First-principles data

- Mg4SSe2Te in I-42m: GGA-PBE energy of formation -1.19 eV per atom
- Mg2CdAsP in P-4m2, 4 + 4 superlattice: MACE-MPA-0 (machine-learned potential) volume 21.1 Å³ per atom
- ordered ZnSe0.5S0.5 in P3m1, 2 + 2 superlattice: GGA-PBE density 4.590 g/cm³, mean distance to the nearest neighbour 2.399 Å, lattice constant a 3.951 Å, lattice constant c 12.94 Å, mean distance from S to its 4 nearest neighbours 2.388 Å, mean distance from Se to its 4 nearest neighbours 2.458 Å
- BP, sheet, two layers, turned 180°, B over B: r2SCAN+rVV10 ionization potential 5.33 eV
- NaCsS in P4/nmm: PBE+D3(BJ) highest zone-centre vibration of the computed cell 218.8 cm⁻¹
- NbTiSi2 in Immm: PET-MAD-S 1.6 (machine-learned potential) energy of formation -0.43 eV per atom
- C15 HfNi2 in Fd-3m: GGA-PBE volume 13.9 Å³ per atom [measured: volume 13.72 Å³/atom (diffraction)]
- Mn2Cd2AsPI2 in P3m1, 2 + 2 superlattice: DFT-LDA (remark: doubtful: it includes the strain energy of another functional's geometry) energy of formation 0.06 eV per atom
- PtSSe, sheet, two layers, turned 180°, Se over Se: PBE+D3(BJ) (remark: doubtful) ionization potential 5.87 eV
- Pb2CSn in P6_3mc: GGA-PBE volume 26.5 Å³ per atom
- ordered Mo0.5W0.5Re3 in P-6m2, 1 + 1 superlattice: PET-OMAD-S (machine-learned potential) bulk modulus 314 GPa
- ordered Hf0.5Ti0.5Ge in Amm2: rev-vdW-DF2 energy of formation -0.46 eV per atom
- α-Zr in P63/mmc: GGA-PBE density of states within about 0.4 eV of the Fermi level 1.118 states/eV per atom
- ordered Sn0.5Si0.5O2 in F-43m: DFT-LDA volume 22.4 Å³ per atom
- WSTe, nanosheet, two layers, parallel, S over W: PBE+D3(BJ) binding energy of the two layers 0.602 J/m²
- BiSnSbTe4, nanosheet, two layers, turned 180°, Te over Te: rVV10 (remark: doubtful) ionization potential 5.16 eV